## tetragonal Ba3In2O5Se (P4/mmm)
DFT (PBEsol) results
formation energy: -2.13 eV/atom

## monoclinic SbInSe2 (Cm)
RPA@r2SCAN results
formation energy: -0.28 eV/atom

## tetragonal LaZr2Zn (P4/mmm)
MS-PBEl results
volume: 23.0 Å³/atom

## 15R-ZnS, -0.8% biaxial strain in the (0001) plane
AM05+U results
computed smallest direct gap: 2.708 eV
expt.: unstrained ZnS (β, F-43m): band gap = 3.6 eV (0 K)

## orthorhombic Ru5Ag3 (Amm2), on the lattice of Ru5Rh3
r2SCAN+SOC results
density of states within about 0.2 eV of the Fermi level: 0.988 states/eV per atom

## delafossite YCuO2 (R-3m)
DFT (r2SCAN) results
volume: 15.3 Å³/atom

## orthorhombic Na2MgCl4 (Cmmm)
r2SCAN+D3(BJ) results
formation energy: -2.18 eV/atom

## tetragonal GaAl4Sb5 (I-4)
DFT (r2SCAN) results
formation energy: -0.26 eV/atom

## chalcopyrite MgSiAs2 (I-42d)
DFT (LDA) results
computed band gap: 1.04 eV
expt.: band gap = 1.83 eV

## PdF4 (Fdd2)
MACE-MPA-0+D3(BJ) (machine-learned potential) results
volume: 13.5 Å³/atom
expt.: volume = 12.57 Å³/atom (diffraction)

## Mg2Si2AsP3 (C2)
PET-OMAD-S (machine-learned potential) results
volume: 21.3 Å³/atom

## CrRh3 (Pm-3m)
DFT (PBEsol) results
lowest optical phonon at the zone centre (negative if imaginary): 168.4 cm⁻¹

## hexagonal Ti2NbGe3 (P-6m2)
vdW-DF3-opt1 results
density of states within about 0.2 eV of the Fermi level: 0.618 states/eV per atom

## trigonal In3GaN2As2 (P3m1)
DFT (r2SCAN) results
volume: 20.2 Å³/atom

## cubic CrTe2 (Pa-3)
r2SCAN+rVV10 results
magnetic moment: 0.95 μB/atom
expt.: CrTe2 (P-3m1): saturation moment per atom = 0.5667 μB

## TiMoCN (P31m)
hybrid DFT (HSE06) results
computed band gap: 0.00 eV

## hexagonal YRh (P6_3/mmc)
DFT (PBEsol) results
lowest optical phonon at the zone centre (negative if imaginary): 114.2 cm⁻¹
resistivity from phonons at 300 K (in the basal plane): 17.94 μΩ cm
resistivity from phonons at 300 K (along c): 16.72 μΩ cm
electron-phonon coupling constant λ: 0.204
electrons' mean free path at 300 K: 11.87 nm

## orthorhombic Rb3K3Hg3Te2Se (Imm2)
PBEsol+D3 results
computed smallest direct gap: 1.756 eV

## Na2CdZn3AlGaS8 (P1)
DFT (PBEsol) results
transverse speed of sound in a polycrystal: 2.382 km/s
elastic Debye temperature: 285.9 K

## orthorhombic MgZn2Hg2Te5 (Imm2)
r2SCAN50 results
computed smallest direct gap: 3.571 eV

## Ag3AlB8 (P6/mmm)
DFT (PBEsol) results
formation energy: 0.34 eV/atom

## Au2HgGeS2Se2 (C2)
PET-OMat-S+D3(BJ) (machine-learned potential) results
volume: 24.0 Å³/atom

## orthorhombic Mg2Cd3S2Te3 (Imm2)
hybrid DFT (HSE06) results
electron effective mass: 0.17 m_e

## cubic CaLaAuZn (F-43m)
hybrid DFT (HSE06) results
formation energy: -0.55 eV/atom

## trigonal CsCdTlCl6 (P312), -0.75% biaxial strain in the (0001) plane
DFT (PBEsol) results
energy relative to the unstrained cell: 0.346 meV/atom
mean in-plane stress, positive in tension: -0.220 GPa

## tetragonal LaY4 (I4/m)
DFT (r2SCAN) results
remark: doubtful
resistivity at 300 K: 196.4 μΩ cm

## orthorhombic TiTaB2 (Amm2)
DFT (r2SCAN) results
volume: 10.9 Å³/atom

## monoclinic BaSrBi2S5 (Cm)
DFT (PBEsol) results
bulk modulus: 53 GPa

## MgRuPdIn (F-43m), -2.4% biaxial strain in the (111) plane
hybrid DFT (HSE06) results
volume: 15.4 Å³/atom

## monoclinic MgHgS2 (C2/m), on the lattice of MgHgSe2
B3LYP results
computed smallest direct gap: 3.119 eV

## monoclinic Pt3Se4Te2 (C2/m)
optB88-vdW results
density of states within about 0.4 eV of the Fermi level: 0.317 states/eV per atom

## tetragonal CsK4CuO2Se (P4/mmm), +1.5% uniaxial strain along [001]
mBEEF results
computed smallest direct gap: 1.616 eV